Compound	Symmetry	System	Method	Remark	Result	expt.
LaBrI2	Cmcm	-	HSE12s	-	calculated Eg (direct) 3.394 eV	-
Mg2Zn3STe4	R3m	-	LDA	-	calculated Eg (direct) 1.242 eV	-
RbMgIrCl6	P312	(11-20) surface, 9.4 Å film	HSE06	-	calculated Eg (direct) 2.449 eV	-
Cs2SnBrI3	Immm	(100)-oriented surface, 8.6 Å thick layer	r2SCAN	-	calculated Eg (direct) 1.512 eV	-
marrite (AgPbAsS3)	-	(001)-oriented surface, 3.6 Å thick layer	r2SCAN	-	calculated Eg (direct) 1.978 eV	-
Fr2PdH6	Fm-3m	(110)-oriented surface, 9.6 Å thick layer	HSE06	-	calculated Eg (direct) 4.337 eV	-
K2CdCl4	C2/m	-	PBEsol	-	calculated Eg (direct) 3.892 eV	-
MgCN2	I-42d	(110) surface, 12.6 Å film	HSE06	doubtful: the cells may differ in a second way, such as a distortion that only some of them made, so their differences needn't come from the stated change	calculated Eg (direct) 5.384 eV	-
HfSeH2	R-3m	two-dimensional (2D) nanosheet, 3-layer slab	HSE12s+SOC	-	calculated Eg (direct) 1.651 eV; reciprocal of the direction-averaged inverse hole effective mass 0.420 m_e	-
RhAsS	Pmn2_1	-	HISS	-	calculated Eg (direct) 2.237 eV	-
VPO5	P4/nmm	-	HSE06+D3	-	calculated Eg (direct) 3.415 eV; reciprocal of the direction-averaged inverse hole effective mass 1.950 m_e	-
IrBiS	Pca2_1	(100)-oriented surface, 6.1 Å thick layer	HSE06	-	calculated Eg (direct) 0.852 eV	-
RbTl2F7	Cmmm	(100) surface, 13.8 Å film	HSE06	-	calculated Eg (direct) 4.118 eV	-
CdHg2ZnS4	I-42m	(100)-oriented surface, 11.5 Å thick layer	PBEsol	-	calculated Eg (direct) 0.953 eV	-
ordered In0.5Ga0.5P	R-3m	(11-20)-oriented surface, 6.0 Å thick layer	HSE06	-	calculated Eg (direct) 0.742 eV	bulk In0.5Ga0.5P (alloy, F-43m): band gap = 1.92 eV (298 K, totally disordered alloy, near 1:1 Ga:In)
Sr2CaI6	C2/m	-	rVV10	-	calculated Eg (direct) 3.451 eV	-
Li4CuNCl2	Immm	-	LDA	-	calculated Eg (direct) 1.140 eV	-
FrGaSSe	P-1	(100)-oriented surface, 5.5 Å thick layer	HSE06	-	calculated Eg (direct) 3.498 eV	-
Cd2HgTe3	Imm2	(010)-oriented surface, 20.7 Å thick layer	r2SCAN	-	calculated Eg (direct) 0.960 eV	-
ordered InTe0.5Se0.5	P-3m1	two-dimensional (2D) nanosheet, 2-layer slab	HSEsol	-	calculated Eg (direct) 1.528 eV	-
MgZnSSe	R3m	(11-20)-oriented surface, 4.0 Å thick layer	HSE06@PBE	-	calculated Eg (direct) 3.997 eV	-
CdS	Pmmn	(010)-oriented surface, 19.1 Å thick layer	LDA	-	calculated Eg (direct) 1.203 eV	bulk CdS (P63mc): band gap = 2.42 eV (bulk)
PbZrF6	-	(110) film, about 9 Å thick, with Br for the outermost F	MGGAC	-	calculated Eg (direct) 4.359 eV	-
WO2Cl2	Cc	-	HSE12s	-	calculated Eg (direct) 3.253 eV	band gap = 2.8 eV (UV-vis diffuse reflectance)
BaCuAs	I41md	-	PBEsol	doubtful: the gap is so narrow that the bands may be crossed or inverted	calculated Eg (direct) 0.155 eV	-
Pb4Cd2S3Se3	C2/m	(010)-oriented surface, 18.5 Å thick layer	HISS+SOC	-	calculated Eg (direct) 1.017 eV	-
AgSbS2	P2/c	-	HSE12	-	calculated Eg (direct) 1.519 eV	AgSbS2 (miargyrite, monoclinic, Cc): band gap = 1.72 eV (powder, diffuse reflectance spectroscopy)
Rb2Na3Br5	C2/m	(010) surface, 6.7 Å film	HSE12s	-	calculated Eg (direct) 4.424 eV	-
SrAl2Ge2O8	P-3	(10-11) surface, 11.9 Å film	HSE06	-	calculated Eg (direct) 3.752 eV	-
CaAl2Te4	I422	(100) surface, 12.0 Å film	HSE06	-	calculated Eg (direct) 2.518 eV	-
TlHBr2	-	(100)-cut slab, around 7 Å in thickness, indices relative to the ordered structure's axes, outermost Br exchanged for I	r2SCAN	-	calculated Eg (direct) 3.069 eV	-
CsSrBr3	R3c	(11-20) surface, 4.2 Å film	HSEsol	-	calculated Eg (direct) 5.062 eV	-